Simulation summary

Crystal	Symmetry	experimental value	Method	Remark	Result
TiAu2	I4/mmm, #139	-	r2SCAN meta-GGA	-	max. atomic moment 0.66 μB; magnetization 0.00 T; unsigned degree of spin polarisation at E_F 0.00 %; energy of the lowest non-ferromagnetic order relative to the ferromagnetic state -19 meV per magnetic atom
Co23Rh24IrAs24	Pm, #6	-	r2SCAN meta-GGA	-	max. atomic moment 1.20 μB; magnetization 0.25 T; unsigned degree of spin polarisation at E_F 47 %; energy of the lowest non-ferromagnetic order relative to the ferromagnetic state 5 meV per magnetic atom
Ti2Zn2In	Cmmm	-	r2SCAN+rVV10	the magnetic order is undecided	max. atomic moment 0.17 μB; magnetization 0.00 T; unsigned degree of spin polarisation at E_F 0.00 %; energy of the lowest non-ferromagnetic order relative to the ferromagnetic state 0.0 meV per magnetic atom
TiBe3Cd4Sn8P16	I-4	-	r2SCAN meta-GGA	-	max. atomic moment 1.03 μB; magnetization 0.00 T; energy of the lowest non-ferromagnetic order relative to the ferromagnetic state -34 meV per magnetic atom
Ga7Ti8RuF48	P-1	-	HSE06 hybrid DFT	-	max. atomic moment 0.72 μB; magnetization 0.09 T
Co2FeGa	Fm-3m, #225	saturation moment per atom 1.26 μB	r2SCAN meta-GGA	-	max. atomic moment 2.95 μB; magnetization 1.32 T; unsigned degree of spin polarisation at E_F 6 %
MnF3	R-3c, #167	MnF3 (monoclinic, C2/c): ordered moment 4 μB (for Mn, neutron diffraction)	r2SCAN meta-GGA	-	max. atomic moment 3.35 μB; magnetization 0.86 T; unsigned degree of spin polarisation at E_F 100 %; energy of the lowest non-ferromagnetic order relative to the ferromagnetic state 22.6 meV per magnetic atom
Sc4C2S	Cmcm, #63	-	r2SCAN+rVV10	-	max. atomic moment 0.13 μB; magnetization 0.00 T; unsigned degree of spin polarisation at E_F 0.00 %; energy of the lowest non-ferromagnetic order relative to the ferromagnetic state -24 meV per magnetic atom
Sr6Rh5O15	R32, #155	-	r2SCAN meta-GGA	-	max. atomic moment 0.49 μB; magnetization 0.00 T
NiZn15Sn16Sb16As16	P1, #1	-	r2SCAN+rVV10	-	max. atomic moment 0.89 μB; magnetization 0.00 T; energy of the lowest non-ferromagnetic order relative to the ferromagnetic state -6 meV per magnetic atom
Mn3(PO4)2	P21/c, #14	-	r2SCAN+U	the magnetic order is undecided	max. atomic moment 4.25 μB; magnetization 0.37 T; energy of the lowest non-ferromagnetic order relative to the ferromagnetic state -10 meV per magnetic atom
double perovskite Bi2NiMnO6	P21/c, #14	Bi2NiMnO6 (monoclinic rock-salt ordered double perovskite, C2): saturation moment per atom 0.41 μB (ceramic, 5 K, SQUID magnetometry)	r2SCAN+U	-	max. atomic moment 2.73 μB; magnetization 0.50 T; energy of the lowest non-ferromagnetic order relative to the ferromagnetic state 18 meV per magnetic atom
RuNbO4	Cmmm, #65	-	r2SCAN meta-GGA	the magnetic order is undecided	max. atomic moment 0.75 μB; magnetization 0.20 T; unsigned degree of spin polarisation at E_F 72 %
BiMg4Al3Cr4S16	P2/m, #10	-	HSE06 hybrid DFT	-	max. atomic moment 2.84 μB; magnetization 0.00 T; energy of the lowest non-ferromagnetic order relative to the ferromagnetic state -5 meV per magnetic atom
Ba8ScCr7F40	P1, #1	-	r2SCAN+U	the magnetic order is undecided	max. atomic moment 2.38 μB; magnetization 0.04 T; energy of the lowest non-ferromagnetic order relative to the ferromagnetic state -1 meV per magnetic atom
TiCuAl	Imma, #74	-	r2SCAN meta-GGA	-	max. atomic moment 0.97 μB; magnetization 0.36 T; unsigned degree of spin polarisation at E_F 15 %; energy of the lowest non-ferromagnetic order relative to the ferromagnetic state 32 meV per magnetic atom
Ti5Nb2O14	Cmmm, #65	-	r2SCAN meta-GGA	-	max. atomic moment 0.26 μB; magnetization 0.10 T; unsigned degree of spin polarisation at E_F 81 %; energy of the lowest non-ferromagnetic order relative to the ferromagnetic state 6 meV per magnetic atom
CeNi	Cmcm	-	r2SCAN meta-GGA	-	max. atomic moment 0.73 μB; magnetization 0.25 T; unsigned degree of spin polarisation at E_F 57 %; energy of the lowest non-ferromagnetic order relative to the ferromagnetic state 5 meV per magnetic atom
PbCu32Hg15O64	I-4, #82	-	r2SCAN+U	the magnetic order is undecided	max. atomic moment 0.07 μB; magnetization 0.01 T; unsigned degree of spin polarisation at E_F 12 %
Ba2RuO3	Immm, #71	-	r2SCAN meta-GGA	-	max. atomic moment 1.01 μB; magnetization 0.00 T; energy of the lowest non-ferromagnetic order relative to the ferromagnetic state -26 meV per magnetic atom
Ca3ZnFe12Ti16O48	P1	-	r2SCAN+U	the magnetic order is undecided	max. atomic moment 3.43 μB; magnetization 0.67 T; energy of the lowest non-ferromagnetic order relative to the ferromagnetic state 0.0 meV per magnetic atom
FeTa2S6	P1, #1	-	r2SCAN+U+rVV10	-	max. atomic moment 3.50 μB; magnetization 0.00 T; energy of the lowest non-ferromagnetic order relative to the ferromagnetic state -5 meV per magnetic atom
U2Mo	Fmmm, #69	-	r2SCAN meta-GGA	-	max. atomic moment 0.10 μB; magnetization 0.00 T; unsigned degree of spin polarisation at E_F 0.00 %; energy of the lowest non-ferromagnetic order relative to the ferromagnetic state -9 meV per magnetic atom
Y7Au3	P63mc	-	r2SCAN meta-GGA	-	max. atomic moment 0.25 μB; magnetization 0.09 T; unsigned degree of spin polarisation at E_F 1 %